Computed values

Crystal  Space group  System  measured  Method  Remark  Result
laurionite-type HIOSr(0 1 0) surface  -  6.3 Å thick  -  r2SCAN+D3(BJ)  -  calculated smallest direct gap 3.781 eV
LiCaAs  Pnma  -  a = 7.233, b = 4.313, c = 7.895 Å (on the paper's own axes)  HSE06  -  lattice constant a 7.231 Å; lattice constant b 4.305 Å; lattice constant c 7.904 Å; density 3.292 g/cm³; mean distance to the nearest neighbour 2.743 Å; shortest distance between two atoms 2.614 Å
Cl5CoTl3  I4/mcm, #140  Cd on the Tl site (CdTl) (8-fold site), on 1 of 12 sublattice sites  -  PBEsol  doubtful: it relaxed to a cell whose proportions differ from the given one's by over 8%  net spin moment of the cell 11 μB; largest spin moment on one atom 2.241 μB
MgNi2O4  C2/m, #12  neutral O vacancy (VO) (site 2 of 3), supercell of 28 atoms  -  HISS  -  net spin moment of the cell 8 μB; largest spin moment on one atom 1.718 μB
MoNbS4  -  Al on the Mo site (AlMo) in a sheet, 16.7% Al-doped, at an in-plane biaxial strain of +4%  -  PBEsol  -  work function 6.1 eV
AsIrTe  P21/c, #14  -  -  TM  doubtful: the gap is so narrow that the bands may be inverted  hole mass (harmonic mean over directions) 0.295 m_e
Cr3Ta4  P6/mmm, #191  neutral Cr vacancy (VCr), 28-atom supercell, Cr-rich conditions  -  PBEsol  -  defect formation energy 3.6 eV
Na3S4Ta  I-42m, #121  Ca on the Na site (CaNa) (site 1 of 2), on 1 of 15 sublattice sites  -  HSE06  -  calculated widest gap near the Fermi level 3.428 eV; net spin moment of the cell 1 μB; largest spin moment on one atom 0.167 μB
CoTa2Ti2  I4/mmm, #139  neutral antisite Ti on the Co sublattice (TiCo), supercell of 25 atoms  -  PBEsol  -  net spin moment of the cell 0.000 μB; largest spin moment on one atom 0.000 μB
ordered Cd0.4Zn0.6S0.4Se0.6(11-20) surface  R3m, #160  4.0 Å thick  -  PBEsol  -  surface energy 0.3 J/m²
Rh3SnSr2  R-3m, #166  Bi on the Sn site (BiSn), on 1 of 4 sublattice sites  -  rev-vdW-DF2  -  density of states within about 0.4 eV of the Fermi level 0.749 states/eV per atom
Co4HfV  F-43m, #216  Zr on the Hf site (Zr_Hf), on 1 of 4 sublattice sites  -  PBEsol  -  lattice constant a 6.618 Å; mean distance from the doped site to its 16 nearest neighbours 2.783 Å; change in volume per atom 0.240 %